Simulation summary

Q: What does DFT (PBE) give for the (11-20) face of SnSiGe$_{2}$ (space group P3m1) (film thickness: 6.2 Å, termination: H)?
A: The EA is 3.19 eV.

Task: estimate the DFT (PBE) result for the (11-20) face of Cd$_{2}$SeTe (space group P3m1) (film 6.8 angstroms in thickness).
Answer: EA 3.95 eV

Q: What does PBE+D3 give for a sheet of BiSbTe$_{3}$ (space group R3m) (2L) (remark: doubtful)?
A: The EA is 4.31 eV.

Q: What does optB88-vdW give for a sheet of orthorhombic tin(II) selenide (space group Pnma) (2L)?
A: The EA is 3.74 eV.
As measured, SnSe (orthorhombic (GeS-type, Pnma)) has an electron affinity of 4.03 eV ((100) face, photoemission plus optical absorption).

Task: estimate the PW91 result for the (001) face of rutile hafnium dioxide (film 8.1 angstroms in thickness).
Answer: EA 2.12 eV
In experiments on HfO2 (phase not stated), the electron affinity is 2.7 eV.

Task: estimate the RPBE result for the (001) face of TiGe$_{2}$O$_{6}$ (space group C2) (film 11.6 angstroms in thickness).
Answer: EA 4.64 eV

Task: estimate the PBE+U result for the (010) face of alpha-vanadia (film 11.6 angstroms in thickness).
Answer: EA 4.92 eV
Experiment gives V2O5 (Pmmn) an electron affinity of 6.46 eV.

Task: estimate the DFT (PBE) result for the (100) face of Si$_{3}$C$_{2}$Ge (space group Imm2) (film 9.6 angstroms in thickness).
Answer: EA 4.64 eV

Task: estimate the DFT (PBEsol) result for the (110) face of α-caesium chloride (film 11.5 angstroms in thickness).
Answer: EA 0.97 eV

Q: What does PBE+D3(BJ) give for a sheet of In$_{6}$Se$_{5}$S (space group Cm) (2L) (remark: doubtful)?
A: The EA is 4.66 eV.

Task: estimate the PBEsol+D3 result for the (100) surface of β-Ga2O3 (space group C2/m) (17.9 Å film).
Answer: EA 4.84 eV
As measured, it has an electron affinity of 4 eV (single crystal, (100) face, photoemission spectroscopy).

Q: What does PBEsol+D3 give for a (11-20) film of KO$_{3}$Br (≈12 Å thick, O → S substitution at the outermost O sites)?
A: The EA is 3.12 eV.